Calculated properties

| formula | space group | case | theory | ΔEf [eV atom⁻¹] | measured |
|---|---|---|---|---|---|
| C2GeTi3 | P63/mmc | - | r2SCAN+rVV10 | -0.98 | - |
| B3ErLi6O9 | P21/c | - | r2SCAN | -2.68 | - |
| AgPd4 | R-3m | - | r2SCAN | -0.02 | - |
| CuIn3P2Te2 | Fmm2 | - | r2SCAN | -0.34 | - |
| LaP2Se6Tl | P21/c | - | r2SCAN | -0.84 | - |
| GeSSc2 | I41/amd | - | r2SCAN+rVV10 | -1.57 | - |
| hexagonal GeSb4Te7 | P-3m1 | - | r2SCAN+rVV10 | -0.12 | formation enthalpy -135.32 kJ/mol (layered tetradymite-like, 298 K, silver-saturated, extrapolated from 455-505 K, EMF of galvanic cells) |
| Ag2NiO2Se2Sr2 | I4/mmm | - | r2SCAN+rVV10 | -1.53 | - |
| BiRuSb14Te24 | Cm | - | r2SCAN+rVV10 | -0.13 | - |
| GeTa24W7 | Fm-3m | - | r2SCAN | -0.04 | - |
| AsO4Sc | P2/c | spin-restricted | HSE06 | -2.27 | - |
| Cu2GeSe4Tl2 | Fmm2 | - | r2SCAN+rVV10 | -0.34 | - |
| As4Ta5 | I4/m | - | r2SCAN | -0.60 | - |
| Bi31RhO32Se16 | P4mm | - | r2SCAN | -1.01 | - |
| Ge4Se6Si | Cc | - | r2SCAN+rVV10 | -0.18 | - |
| HfW2N | P4/nmm | - | r2SCAN | -0.89 | - |
| Ca3O32TiV12 | C2/m | - | HSE06 | -2.65 | - |
| CuCrO2 | R-3m | - | r2SCAN+U | -1.76 | formation enthalpy -670.8 kJ/mol (delafossite 3R, powder, 298 K, third-law analysis of literature emf data with measured heat capacity) |
| BiBr5Ca4 | Cmmm | - | r2SCAN+rVV10 | -1.96 | - |
| L12 Al3Lu | - | - | r2SCAN | -0.45 | - |
| Ge24Sc4V23Zr | C2 | - | r2SCAN | -0.46 | - |
| ZrTe4 | P21/m | - | r2SCAN | -0.67 | - |
| C3HfTa2 | P-3m1 | - | r2SCAN | -0.85 | - |
| PrS2Tl | R-3m | - | r2SCAN+rVV10 | -1.67 | - |
| IrSSb | Pca21 | - | r2SCAN | -0.58 | - |
| Ni2Pr | Fd-3m | - | r2SCAN | -0.22 | - |
| Al12Pt7Y2 | P-6 | - | r2SCAN | -1.07 | - |
| AgSbTe | C2/m | - | r2SCAN | -0.04 | - |
| La2Mg5Zn12 | R-3m | - | r2SCAN+rVV10 | -0.22 | - |
| Cu3La4Pd | Pmm2 | - | PBEsol | -0.28 | - |
| Al2CHf4N | P-3m1 | - | r2SCAN | -0.97 | - |
| FeNb4S8 | P63/mmc | - | r2SCAN | -1.21 | - |